When lithium nitride in P6/mmm (+0.5% [0001] uniaxial strain) is calculated with PBEsol, the calculated electronic band gap is 1.05 eV. Experiment gives unstrained Li3N (P6/mmm) a band gap of 2.2 eV (300 K).

We ran PBEsol on layered LiNiO2 in R-3m and found that its crystal density is 4.914 g/cc, its average nearest-neighbor distance is 1.984 Å, its unit cell dimension a is 2.858 Å, its lattice constant c is 14.00 Å and its avg. NN distance at the Ni site (6 neighbors) is 1.945 Å. In experiments on LiNiO2 (R-3m), the density is 4.81 g/cm³ (rhombohedral CsCl2I type) and a = 2.88, c = 14.18 Å (layered, hexagonal).

When CaNi2As2 in I4/mmm is calculated with PBEsol, the crystal density is 6.356 g/cc, the average nearest-neighbor distance is 2.493 Å, the unit cell dimension a is 4.036 Å, the lattice constant c is 9.856 Å and the avg. NN distance at the As site (5 neighbors) is 2.384 Å. In experiments on it, a = 4.053, c = 9.9 Å.

When copper antimony ditelluride in R3m is calculated with PET-OMAD-S (machine-learned potential), the frequency of the lowest Γ-point optical mode (negative values denote imaginary frequencies) is 18.49 cm⁻¹.

We ran PBEsol on PtCu intermetallic in I41/amd (in the unit cell of NiCu) and found that its near-Fermi-level density of states (DOS, window half-width ≈ 0.2 eV) is 0.663 states/eV per atom and its mean magnitude of the group velocity on the Fermi surface is 3.417 10⁵ m/s.

When CSi2O6 in C2 is calculated with PBE, the harmonic mean of the directional hole effective masses is 2.745 m_0, the VRH shear modulus G is 63.53 GPa, the isotropic Young's modulus in the Voigt–Reuss–Hill (VRH) scheme is 151.1 GPa, the Voigt-Reuss-Hill Poisson ratio ν_VRH is 0.189 and the vL (polycrystal) is 7.661 km/s.

We ran WC on GeSi2 in P3m1 and found that its calculated electronic band gap is 0.41 eV.

We ran PBEsol on lead(II) bromide in P42/mnm and found that its harmonic mean of the directional hole effective masses is 1.033 m_0.

When indium in I-43d (-3% (001) biaxial strain, out-of-plane dimension fixed) is calculated with r2SCAN (remark: doubtful), the elastic strain energy is 15.30 meV per atom.

We ran PBE on TiSiN in I41md ((001)-plane biaxial strain: +0.8%) and found that its near-Fermi-level density of states (DOS, window half-width ≈ 0.2 eV) is 0.579 states/eV per atom, its spin polarization near EF is 13.83 %, its highest spin moment of any atom is 0.475 Bohr magnetons, its elastic strain energy is 0.791 meV per atom and its direction-averaged in-plane stress σip (positive for tension) is 1.887 GPa.

When a 2D form of germanium monosulfide (under an in-plane biaxial strain of +0.5%) is calculated with SevenNet-0 (machine-learned potential) (remark: without LO-TO splitting), the highest phonon wavenumber at q = 0 (without LO–TO splitting) is 229 cm⁻¹.

We ran PET-OMat-S (machine-learned potential) on Ru2Co3AgAl6 intermetallic in P-3m1 and found that its atomic volume is 13.1 Å³/atom.

We ran PBE on lanthanum yttrium aluminum oxide (La2YAl3O9) in Cmmm and found that its calculated electronic band gap is 3.30 eV.

We ran r²SCAN+D3(BJ) on NbW3S4Te4 in Pm ((010)-plane biaxial strain: +2.4%) and found that its distance from Nb to its farthest first-shell neighbor is 2.428 Å and its (010) out-of-plane strain is -1.478 %.

We ran PBE on yttrium gallium nitride (YGaN2) in P4/mmm (3 GPa) and found that its atomic volume is 12.6 Å³/atom.

When a 2D form of gold(I) bromide (under an in-plane biaxial strain of +1%) is calculated with r2SCAN, the VBM depth below vacuum is 5.57 eV.

When MgZn5O6 in Cm (+1.6% biaxial strain in the (001) plane, other dimensions held) is calculated with PBE, the harmonic mean of the directional hole effective masses is 0.562 m_0, the elastic strain energy is 5.079 meV per atom and the direction-averaged in-plane stress σip (positive for tension) is 4.208 GPa.

We ran PBE on KCO2 in Pbam (applied [010]–[001] shear of +4.5%) and found that its calculated Eg^dir is 2.798 eV.

When Al4P3As in Amm2 is calculated with PBEsol, the harmonic mean of the directional hole effective masses is 0.320 m_0.

We ran PET-OMat-S (machine-learned potential) on Sn3As4 in P63/m and found that its atomic volume is 33.3 Å³/atom.

When NaAg intermetallic in Fd-3m is calculated with PBE, the near-Fermi-level density of states (DOS, window half-width ≈ 0.2 eV) is 0.301 states/eV per atom, the mean magnitude of the group velocity on the Fermi surface is 9.091 10⁵ m/s, the direction-averaged Drude plasma frequency is 5.840 eV and the direction-averaged resistivity scaling figure of merit (ρ0λ) is 14.43 10⁻¹⁶ Ω m².

When lutetium niobium sulfide (LuNbS4) in I-4m2 (3 GPa) is calculated with PBE, the near-Fermi-level density of states (DOS, window half-width ≈ 0.2 eV) is 0.155 states/eV per atom.

We ran PBEsol on spinel nickel germanate and found that its atomic volume is 9.8 Å³/atom.

When t-hafnia ((001)-plane biaxial strain: -1%) is calculated with PBEsol, the average ε∞ is 4.981, the orientationally averaged refractive index in the long-wavelength limit is 2.232 and the linear birefringence (e-ray index minus o-ray index) is -0.092. When unstrained HfO2 (phase not stated) is measured, the electronic permittivity is 4 (refractive index squared) and the refractive index is 2.08 (at 480 nm).

We ran PBEsol on HgCdSTe in P3m1 and found that its atomic volume is 29.7 Å³/atom.

We ran PBEsol on cubic barium zirconate (P4mm symmetry prior to optimization) and found that its calculated Eg^dir is 3.328 eV. In the lab, it shows a smallest direct gap of 4.89 eV (cubic perovskite, UV-visible transmittance).

We ran optB88-vdW on TlInS2-III in P63/mmc (-1% biaxial strain in the (11-20) plane) (remark: doubtful: the gap is so narrow that the bands may be crossed or inverted) and found that its calculated electronic band gap is 0.14 eV. Experiment gives unstrained TlInS2 (layered, C2/c) a band gap of 2.28 eV (fundamental absorption edge).

We ran r2SCAN on indium aluminum phosphide (In5AlP6) in Cm and found that its harmonic mean of the directional hole effective masses is 0.228 m_0.

We ran PBEsol on Pb2SSe in R-3m and found that its atomic volume is 27.0 Å³/atom.

When Ir3Co5 in Cmm2 is calculated with r²SCAN+rVV10, the calculated electronic band gap is 0.00 eV.

When lithium thioindate in P3m1 is calculated with PBEsol (remark: without LO-TO splitting), the highest phonon wavenumber at q = 0 (without LO–TO splitting) is 428 cm⁻¹. Experimentally, LiInS2 (Pna21) has a highest zone-centre phonon of 400.4 cm⁻¹ (single crystal, polarized infrared reflectivity fit).

We ran WC on NiSrBaAsO6 in F-43m (remark: doubtful) and found that its near-Fermi-level density of states (DOS, window half-width ≈ 0.2 eV) is 0.341 states/eV per atom.